crystal, space group, case, experiment, functional, average volume per atom [Å³/atom]
LiCu3, "Pm-3m, no. 221", -, -, SevenNet-l3i5 (machine-learned potential), 12
ZrAuF6, "Fm-3m, no. 225", -, -, PBEsol, 19
Ni3AuIn2, "P6/mmm, no. 191", -0.8% biaxial strain parallel to (0001), -, PBEsol, 16
stannite-type Cu2HgSnS4, -, "ε_[100] = -1.5%, uniaxial", -, PET-OMAD-S (machine-learned potential), 21
TlLuTe2, "P63/mmc, no. 194", -, -, LDA, 31
W2MoSe6, P-6m2, -, -, r2SCAN+rVV10, 21
Sr2Sn3O8, C2/m, -, -, AM05, 15
Ti2Ir2Co2ZnGa, "P-4m2, no. 115", -, -, PBEsol, 13
BiPSe3, P21/m, -, -, PBEsol, 24
Fr2KScCl6, "Fm-3m, no. 225", -, -, PBEsol, 32
Ru4NiSi5, C2/m, -, -, HSE06, 12
AgPbTeF, "P4/nmm, no. 129", -, -, BEEF-vdW, 24
Fr4HgP2, R-3m, -, -, PBEsol, 45
Ti2WAl2, "C2/m, no. 12", -, -, HSEsol, 16
C7H5IO2, "P21, no. 4", -, "volume 11.98 Å³/atom (153 K, diffraction)", r2SCAN+D3(BJ), 12
Cr8N, P42/mnm, -, -, r²SCAN, 11
In3GaO, "Pm-3m, no. 221", -, -, WC, 21
VMo2TaSe8, "P3m1, no. 156", -, -, r2SCAN+rVV10, 21
In3GaAs3P, "Cm, no. 8", -, -, PBEsol, 26
K2ZrPoO6, "Fm-3m, no. 225", -, -, r²SCAN, 14
Pb6Mg2TeSSe6, I4mm, -, -, SevenNet-0 (machine-learned potential), 28
PbSe, "I4/mmm, no. 139", -, "PbSe (Fm-3m): volume 28.45 Å³/atom (120 K, diffraction)", LDA, 29
AlB2-type HfB2, -, "ε_[1-100] = +1%, uniaxial", unstrained HfB2 (P6/mmm): volume 9.90 Å³/atom (diffraction), PBEsol, 10
VAu2, "Cmcm, no. 63", -, volume 15.93 Å³/atom (diffraction), PBEsol, 16